* UCu2P2O10 (C2/m): PBEsol+SOC net magnetic moment 0.00 μB per atom
* FeCo2Pb (Fm-3m), at the lattice parameters of FeCo2Ga: BEEF-vdW net magnetic moment 1.28 μB per atom
* KVHFBr2 (Pmmm): HSE06 net magnetic moment 0.33 μB per atom
* Rb2LiCrI6 (P-3m1): mBJ net magnetic moment 0.30 μB per atom
* Eu5Pb2P6 (Pbam): PBE+U net magnetic moment 2.68 μB per atom
* B20 MnSi (P213), +0.5% uniaxial strain along [001]: EV93 net magnetic moment 0.50 μB per atom [lab value: unstrained MnSi (cubic B20, P213): saturation moment per atom = 0.2 μB (single crystal, SQUID magnetometry)]
* ZrTa2Fe3 (P4/mmm), AFM, alternating (100) planes: r2SCAN net magnetic moment 0.00 μB per atom
* TiMn2Se6 (P-3m1): HSE06 net magnetic moment 0.67 μB per atom
* Mn2S3 (dimanganese trisulfide) (R-3c), ε_biax = -1% in the (0001) plane: PBEsol net magnetic moment 0.00 μB per atom
* GdCuF6 (R-3m), at the lattice parameters of LaCuF6: PBEsol net magnetic moment 1.12 μB per atom
* shandite-type Co3Sn2S2, (10-10)-plane biaxial strain: -1.5%, cell clamped out of plane: vdW-DF2 net magnetic moment 0.14 μB per atom [lab value: unstrained Co3Sn2S2 (shandite, R-3m): saturation moment per atom = 0.13 μB]
* Fe3Co4Si (P4/mmm): TM net magnetic moment 1.79 μB per atom
* InMnOSe (P4/nmm): r2SCAN net magnetic moment 0.97 μB per atom
* IrCo11 (P-62m): r2SCAN net magnetic moment 1.65 μB per atom
* CrPd2Ag (P4/mmm), pressurized to 16 GPa: PBEsol+SOC net magnetic moment 0.82 μB per atom
* RuCo3Ni2 (Amm2): r2SCAN net magnetic moment 1.26 μB per atom
* MnB2SiO6 (R-3): MS-PBEl net magnetic moment 0.50 μB per atom
* Fe3Pt4In (Pmmm), on the lattice of Fe3Pt4Al: r2SCAN net magnetic moment 1.32 μB per atom
* InFeI3 (C2/m): r²SCAN+rVV10 net magnetic moment 0.80 μB per atom
* Co3Ni2 (P4/mmm), +0.75% biaxial strain in the (110) plane: r2SCAN net magnetic moment 1.37 μB per atom [lab value: unstrained Co0.6Ni0.4 (alloy, Fm-3m): saturation moment per atom = 1.33 μB]
* Cs2NaMnH6 (P-3m1), ε_biax = +3% in the (0001) plane: AM05+SOC net magnetic moment 0.20 μB per atom
* C15 TaCo2: LDA net magnetic moment 0.00 μB per atom
* LaCo2 (Fd-3m), ferromagnetically ordered: vdW-DF-C09 (remark: doubtful) net magnetic moment 0.01 μB per atom
* CoCu (P4/nmm), at 10 GPa: r2SCAN net magnetic moment 0.87 μB per atom
* Fe2PdPtTe8 (C2/m): PBEsol+SOC net magnetic moment 0.13 μB per atom
* Fe4Sb5O13 (P-1), at the lattice parameters of Fe4As5O13: vdW-DF2 net magnetic moment 0.86 μB per atom
* Co4Pt3Ni3 (P3m1): PBEsol net magnetic moment 0.99 μB per atom
* Sr3MnN3 (P63/m), -1% biaxial strain in the (0001) plane: HSE06 net magnetic moment 0.29 μB per atom
* Ta2WVSe8 (P3m1): rev-vdW-DF2 (remark: doubtful) net magnetic moment 0.07 μB per atom
* IrAl2BiO8 (Cmmm), at the lattice parameters of IrIn2BiO8: rSCAN net magnetic moment 0.17 μB per atom
* CoPtNi3Al5 (I4/mmm): OFR2 net magnetic moment 0.11 μB per atom
* USiS (P4/nmm), +2.4% biaxial strain in the (001) plane: LDA (VWN) net magnetic moment 0.54 μB per atom